DFT results

* zinc-blende SiC, -1% biaxial strain in the (111) plane: CHGNet 0.3.0 (machine-learned potential) volume 10 Å^3/atom; vs measured: unstrained SiC (F-43m): volume = 10.35 Å³/atom (diffraction)
* cubic TiC: rev-vdW-DF2 volume 10 Å^3/atom; vs measured: volume = 10.13 Å³/atom (diffraction)
* trigonal Ge2Si (P3m1): rSCAN volume 22 Å^3/atom
* monoclinic Ta2LuYO8 (P2): SCAN volume 12 Å^3/atom
* tetragonal ordered Si0.5Sn0.5 (I-4m2): GGA-PBE volume 22 Å^3/atom
* SrZnO2 (Pnma): MACE-MPA-0 (machine-learned potential) volume 14 Å^3/atom; vs measured: volume = 13.90 Å³/atom (diffraction)
* orthorhombic ordered ScGa0.5Al0.5 (Cmmm), +0.8% biaxial strain in the (100) plane: PET-OMAD-S (machine-learned potential) volume 19 Å^3/atom
* tetragonal Au2Ti (I4/mmm), +1.6% biaxial strain in the (001) plane: r²SCAN volume 17 Å^3/atom; vs measured: unstrained Au2Ti (I4/mmm): volume = 16.74 Å³/atom (diffraction)
* orthorhombic ordered Hf0.5Zr0.5O2 (Pmmn), +1.6% uniaxial strain along [100]: GGA-PBEsol volume 11 Å^3/atom
* Hf3Zr2C5 (C2/m): GGA-PBE volume 13 Å^3/atom
* tetragonal In2Ba3O6 (I4/mmm): GGA-PBEsol volume 17 Å^3/atom; vs measured: volume = 17.29 Å³/atom (diffraction)
* tetragonal Al2Ru4NbTi (P4/mmm), -2% biaxial strain in the (001) plane: GGA-PBEsol volume 14 Å^3/atom
* triclinic Cd3SSeTe (P1), Cm order with 71% unlike pairs: GGA-PBEsol volume 29 Å^3/atom
* Eu3FeO (Pm-3m), -2% biaxial strain in the (110) plane: PET-OMat-S (machine-learned potential) volume 25 Å^3/atom
* trigonal ReMoS3Se (P3m1): PBE+D3(BJ) volume 18 Å^3/atom
* monoclinic Ni2Co3Si10 (C2/m), +1% uniaxial strain along [001]: r²SCAN volume 13 Å^3/atom